Computed values

SnGeSi14 [P-42m] | optB86b-vdW | harmonic mean of the directional hole effective masses 0.223 m₀
Li2HOCl [Pnma, No. 62] | DFT (PBE) | volume per atom 15.3 Å³ per atom
Li7NbAs4 [C2/c, No. 15] | rSCAN | theoretical band gap 1.62 eV
AgInW2O8 [P2, No. 3] | r2SCAN meta-GGA (remark: doubtful: it includes the strain energy of another functional's geometry) | formation enthalpy -1.97 eV atom⁻¹
antiperovskite Fe3RhN [Pm-3m, No. 221], +0.5% biaxial strain in the (001) plane | DFT (PBEsol) | net spin moment 1.62 μB/atom [observed: unstrained Fe3RhN (Pm-3m): saturation moment per atom 1.66 μB (powder, saturation magnetisation)]
SnPtS4 [P3m1, No. 156] | PET-OMat-S+D3(BJ) (machine-learned potential) | polycrystalline shear modulus in the Voigt-Reuss-Hill approximation 27.27 GPa | E_Hill 68.22 GPa | elastic modulus C11 156.8 GPa | elastic modulus C12 47.81 GPa | elastic modulus C13 17.36 GPa | elastic modulus C33 37.78 GPa
ordered AlAs0.875Sb0.125 [Pm, No. 6], +2% biaxial strain in the (001) plane | HSE06@PBE | theoretical band gap 1.88 eV
Cd3MnO4 [Pm-3m] | MACE-MPA-0 (machine-learned potential) | compression modulus 132 GPa
rock salt SrTe | DFT (PBE) (remark: without LO-TO splitting) | ω_max(Γ) 117 cm^-1
La3SiI5 [P-1, No. 2] | PET-OMAD-S (machine-learned potential) | formation enthalpy -1.30 eV atom⁻¹
Zr3CN2 [C2/m, No. 12], C2/m order with 50% unlike pairs | TPSS (remark: doubtful: it includes the strain energy of another functional's geometry) | formation enthalpy -1.62 eV atom⁻¹
MnRhGe [P-62m, No. 189], -3% uniaxial strain along [1-100], other dimensions held | DFT (PBEsol) (remark: doubtful) | strain energy per atom 11.27 meV atom⁻¹